| Formula | Symmetry | Case | Theory | Remark | Result | measured |
|---|---|---|---|---|---|---|
| CdMg4Se3Te2 | Cm, monoclinic | - | DFT-r2SCAN | - | hole effective mass (harmonic mean over directions) 0.599 m0; Hill-averaged shear modulus GH 15.73 GPa; E_VRH 42.21 GPa; Poisson's ratio νH in the Hill approximation 0.342; isotropic aggregate VP 4.063 km/s | - |
| C4H12F4O2Se2Sn2 | P-1, triclinic | at 4 GPa | HSE06+BSE | - | Eb (lowest direct exciton) 0.957 eV; energy of the first bright exciton 3.742 eV; index of refraction n at a wavelength of 589 nm accounting for electron-hole attraction 2.100 | - |
| L10 FePt | P4/mmm | - | PBEsol+SOC | - | magnetic moment per atom 1.59 μ_B/atom | net moment 1.7 μB/atom |
| ilmenite-type lithium metaniobate | - | +0.75% uniaxial strain along [1-100] | PBEsol+DMFT | - | largest long-lived d-shell local moment in the paramagnetic state 0.039 Bohr magnetons; largest equal-time local magnetic moment of any d shell 1.365 Bohr magnetons | - |
| Ru3AlCo3 | R3m, rhombohedral | -3.6% uniaxial strain along [0001], other dimensions held | DFT-PBEsol | not the ground state | magnetic moment per atom 0.50 μ_B/atom | - |
| ZrB2C | R-3m, rhombohedral | on the lattice of UB2C | DFT-PBEsol | without LO-TO splitting | highest optical phonon frequency at Γ 1302 1/cm | - |
| Ti4AlN4 | I4/m, tetragonal | - | DFT-r2SCAN | - | electronic DOS in a window of about ±0.2 eV centered on the Fermi energy 0.423 states/eV per atom; Hill-averaged shear modulus GH 133.4 GPa; E_VRH 336.6 GPa; single-crystal elastic constant C11 370.4 GPa; single-crystal elastic constant C12 185.6 GPa; single-crystal elastic constant C13 122.5 GPa | - |
| In2Al3N3P2 | R3m | -3% uniaxial strain along [0001] | DFT-PBEsol | - | electronic DOS in a window of about ±0.2 eV centered on the Fermi energy 0.076 states/eV per atom; energy relative to the unstrained structure 10.01 meV per atom; uniaxial normal stress (compression negative) -6.656 GPa | - |